| Compound | Symmetry | System | experiment | Theory | Result |
|---|---|---|---|---|---|
| PbFCl-type yttrium oxychloride | - | - | formation enthalpy = -1005 kJ/mol (powder, 298 K, solution calorimetry in 4 N HCl) | SevenNet-l3i5+D3(BJ) (machine-learned potential) | E$_{form}$ -3.2 eV/atom |
| Ga$_{2}$InPAs$_{2}$ | I-4m2, #119 | (100) face, 8.1 Å film | - | PBEsol | EA 4.1 eV |
| CdHgZnS3 | P3m1 | (11-20) surface, 8.2 Å film | - | LDA | EA 4.7 eV |
| TaSiC$_{2}$ | P3m1, #156 | (11-20) face, 9.7 Å film | - | PBE | vacuum work function 4.0 eV |